Calculated properties

Ta2Co (space group I4/mcm), -1% biaxial strain in the (001) plane by r²SCAN+SOC -> volume 15.1 Å³/atom [experiment: unstrained Ta2Co (I4/mcm): volume = 15.49 Å³/atom (diffraction)]
tellurium (space group C2) by DFT (PBEsol) -> volume 32.0 Å³/atom [experiment: Te (P3121): volume = 34.00 Å³/atom (diffraction)]
IrCuGa4 intermetallic (space group I422) by MS-PBEl -> formation energy -0.26 eV/atom
titanium aluminum silicide TiAlSi (space group P-62m) by DFT (PBEsol) -> bulk modulus 133 GPa
delta-Ni2Al3 (space group P-3m1) by MACE-MPA-0 (machine-learned potential) (remark: without LO-TO splitting) -> highest zone-center phonon 361 cm-1
Zr2CuAl2 (space group P4/mbm) by N12 -> volume 18.1 Å³/atom
bismuth gold fluoride BiAuF6 (space group Fm-3m) by SOGGA (remark: doubtful: a missing or small moment may come from starting with too little spin, or none) -> formation energy -1.58 eV/atom
GeSn5C2 (space group R3m) by HSE12s -> volume 22.0 Å³/atom
TaNi5 (space group P-62m), on the lattice of VNi5 by HSE06 hybrid DFT -> calculated band gap 0.00 eV
hafnium zirconium sulfide Hf2ZrS6 (space group Cm), -1% uniaxial strain along [100] by PET-OMAD-S (machine-learned potential) -> volume 21.7 Å³/atom
Y2Pt3PdAl2 intermetallic (space group P3m1) by HSE06 hybrid DFT (remark: doubtful: it includes the strain energy of another functional's geometry) -> formation energy -1.29 eV/atom
Mo2RuIr5Al4 intermetallic (space group I4/mmm), -1.6% uniaxial strain along [100] by optB88-vdW -> density of states within about 0.4 eV of the Fermi level 0.328 states/eV per atom
BaNaSeF (space group P4/nmm), on the lattice of NaBaTeF by r²SCAN+D3(BJ)-ATM (remark: without LO-TO splitting) -> highest zone-center phonon 258 cm-1
akimotoite (MgSiO3) (space group R-3) by r2SCAN meta-GGA -> static dielectric constant 9.2 [experiment: MgSiO3 (phase not stated): static permittivity = 6 (ceramic, at 1 MHz)]
AlTe (space group R-3m), +1.5% biaxial strain in the (0001) plane, other dimensions held by r²SCAN+D3(BJ) -> energy relative to the unstrained cell 4.010 meV/atom, mean in-plane stress, positive in tension 1.330 GPa
potassium sodium zinc hydride KNa2ZnH5 (space group Immm), -0.5% biaxial strain in the (001) plane by B3PW91 -> calculated band gap 2.32 eV
Sr4ZnIn intermetallic (space group P4/mmm), +2.4% uniaxial strain along [001], other dimensions held by mBEEF -> density of states within about 0.2 eV of the Fermi level 0.817 states/eV per atom
KCP (space group Cc) by MACE-MPA-0 (machine-learned potential) -> highest zone-centre vibration of the computed cell 1104 cm⁻¹
Zn2Rb2OSe2 (space group C2/m), +2% uniaxial strain along [100], other dimensions held by DFT (PBEsol) -> static dielectric constant 10.5
GeSi11C2 (space group R3m), -1.6% uniaxial strain along [0001] by r2SCAN meta-GGA -> calculated band gap 0.00 eV
aluminum arsenate (space group Cmcm) by PET-OMAD-S (machine-learned potential) (remark: without LO-TO splitting) -> highest zone-center phonon 908 cm-1
CaSr3S3O (space group P4/mmm) by MACE-MPA-0 (machine-learned potential) -> bulk modulus 53 GPa
Ba2Au3 (space group R-3m) by DFT (PBEsol) -> volume 30.4 Å³/atom
WPt2 intermetallic (space group I4/mmm) by PET-OMAD-S (machine-learned potential) -> formation energy -0.22 eV/atom